Calculated properties

formula	space group	system	functional	result	experiment
orthorhombic iron monoselenide	Cmme, No. 67	+0.5% (001) biaxial strain	rev-vdW-DF2	lattice parameter a 5.112 Å; b 5.205 Å; c 5.542 Å; D$_{calc}$ 6.072 g/cc; mean distance to the closest neighbouring atom 2.331 Å; shortest Fe–neighbor distance in the first coordination shell 2.331 Å	FeSe (Cmme): a = 5.309, b = 5.331, c = 5.487 Å (50 K, neutron powder diffraction, on the paper's own axes); unstrained FeSe (P4/nmm): density = 6.7 g/cm³ (300 K)
LiMg14Zr	Amm2	-	DFT-PBEsol	lattice parameter a 10.07 Å; b 6.415 Å; c 10.97 Å; D$_{calc}$ 2.054 g/cc; mean distance to the closest neighbouring atom 3.083 Å	-
cubic BaNiP	P2$_1$3, No. 198	-	DFT-PBE	lattice parameter a 6.359 Å	-
V2Al5Ge5	Cmcm	-	DFT-PBE	lattice parameter a 5.416 Å; b 13.01 Å; c 11.40 Å	a = 5.407, b = 12.978, c = 11.362 Å (293 K, diffraction, on the paper's own axes)
trigonal Al$_5$GaN$_5$P	P3m1, No. 156	-	DFT (LDA)	lattice parameter a 3.190 Å; c 15.74 Å; D$_{calc}$ 3.657 g/cc; mean distance to the closest neighbouring atom 1.929 Å	-
Al4Te2SeS	No. 156	biaxial ε∥ = -0.8%, (0001) plane	PBE+D3(BJ)	lattice parameter a 3.829 Å; c 16.55 Å; D$_{calc}$ 3.747 g/cc; mean distance to the closest neighbouring atom 2.510 Å; shortest Se–neighbor distance in the first coordination shell 2.481 Å; longest center-to-vertex distance in the Se coordination polyhedron 2.481 Å	-
rhombohedral GaHgO$_6$Sn$_2$	R3, No. 146	+2% (0001) biaxial strain	DFT-PBEsol	lattice parameter a 5.628 Å; c 13.82 Å; D$_{calc}$ 7.932 g/cc; mean distance to the closest neighbouring atom 2.095 Å; shortest O–neighbor distance in the first coordination shell 2.008 Å; longest center-to-vertex distance in the O coordination polyhedron 2.275 Å	-
Co2CuPtAl4	P1	+0.8% uniaxial strain along [001]	DFT-r2SCAN	lattice parameter a 4.657 Å; b 4.670 Å; c 4.727 Å; D$_{calc}$ 7.826 g/cc; mean distance to the closest neighbouring atom 2.411 Å; shortest Pt–neighbor distance in the first coordination shell 2.480 Å	-
cubic strontium	Im$\bar{3}$m, No. 229	-	DFT-PBE	lattice parameter a 4.756 Å; D$_{calc}$ 2.705 g/cc; mean distance to the closest neighbouring atom 4.119 Å	a = 4.85 Å (γ (bcc), high-temperature phase), density = 2.52 g/cm³ (γ, bcc, high-temperature phase, actual measurement temperature unclear)
tetragonal AgMn$_6$N$_2$Zn	P4/mmm, No. 123	-	DFT (LDA)	lattice parameter a 3.722 Å; c 7.552 Å; D$_{calc}$ 8.425 g/cc; mean distance to the closest neighbouring atom 2.015 Å	-
trigonal Mo$_2$S$_7$TeW$_2$	P3m1, No. 156	-	PBE+D3(BJ)	lattice parameter a 3.190 Å; c 24.63 Å; D$_{calc}$ 6.972 g/cc; mean distance to the closest neighbouring atom 2.432 Å; shortest W–neighbor distance in the first coordination shell 2.414 Å; longest center-to-vertex distance in the W coordination polyhedron 2.416 Å	-
orthorhombic Mo$_3$Te$_8$W	Pmm2, No. 25	-	rev-vdW-DF2	lattice parameter a 3.535 Å; b 14.07 Å; c 6.123 Å; D$_{calc}$ 8.136 g/cc; mean distance to the closest neighbouring atom 2.732 Å; shortest Mo–neighbor distance in the first coordination shell 2.731 Å	-